In6ReO12 (R-3): calculated and measured properties

Lattice constant a. Calculations give 9.527 Å with r²SCAN. In the lab it is 9.492 Å (single crystal, single-crystal X-ray diffraction).

Lattice constant c. Calculations give 8.927 Å with r²SCAN. Experiment gives 8.933 Å (single crystal, single-crystal X-ray diffraction).